Calculated properties

Calculations on Zn2NiSr2 (C2/m) with DFT-r2SCAN yield a bulk modulus B_0 of 34 GPa. With DFT-r2SCAN, we obtain for UPb2TeO8 (P21/c) a bulk modulus B_0 of 78 GPa. Calculations on In4ZnAu (P4/mmm) with DFT-r2SCAN yield a bulk modulus B_0 of 58 GPa. Calculations on NbTaAg6Te8 (P-4m2) with r2SCAN+rVV10 yield a bulk modulus B_0 of 23 GPa. Calculations on Al20Ti2Yb (Fd-3m) with DFT-r2SCAN yield a bulk modulus B_0 of 93 GPa. Calculations on FeAsO2Cl (P21/m) with r2SCAN+U yield a bulk modulus B_0 of 69 GPa. Calculations on FeY3Si3 (C2/m) with DFT-r2SCAN yield a bulk modulus B_0 of 92 GPa. With DFT-r2SCAN, we obtain for In3Ru2Sc3 (P-62m) a bulk modulus B_0 of 100 GPa. With DFT-r2SCAN, we obtain for Sc8C4O (R-3m) a bulk modulus B_0 of 111 GPa. With r2SCAN+U, we obtain for Ba2VO9P2 (C2/c) a bulk modulus B_0 of 58 GPa. Calculations on Fe4HfSi2 (Pnnm) with DFT-r2SCAN yield a bulk modulus B_0 of 165 GPa. Calculations on IrCoTiHf (F-43m) with DFT-r2SCAN yield a bulk modulus B_0 of 191 GPa. Calculations on Ba3Si6O12N2 (P-3) with DFT-r2SCAN yield a bulk modulus B_0 of 78 GPa. With DFT-r2SCAN, we obtain for Al2Ir2Co2MnHf (P-4m2) a bulk modulus B_0 of 201 GPa. With r2SCAN+rVV10, we obtain for La2(C3H2O6)3·6H2O (R32) a bulk modulus B_0 of 38 GPa. Calculations on Ta3S5 (P1) with DFT-r2SCAN yield a bulk modulus B_0 of 98 GPa. Calculations on half-Heusler YAuSn (F-43m) with DFT-r2SCAN yield a bulk modulus B_0 of 89 GPa. With DFT-r2SCAN, we obtain for Ir2SrO6 (P-31m) a bulk modulus B_0 of 105 GPa. With DFT-r2SCAN, we obtain for In2Sc2N (R-3m) a bulk modulus B_0 of 91 GPa. With DFT-r2SCAN, we obtain for Sm2O2CN2 (P-3m1) a bulk modulus B_0 of 123 GPa. With DFT-r2SCAN, we obtain for YSc3C2S2 (P3m1) a bulk modulus B_0 of 127 GPa. With r2SCAN+rVV10, we obtain for Sb2S3 (P21/c) a bulk modulus B_0 of 20 GPa. As measured, Sb2S3 (Pnma) has a bulk modulus of 27.2 GPa (300 K, synchrotron powder XRD). With DFT-r2SCAN, we obtain for Ag6Mg5Sc (Immm) a bulk modulus B_0 of 72 GPa. Calculations on BiIn3S4 (Cc) with r2SCAN+rVV10 yield a bulk modulus B_0 of 37 GPa.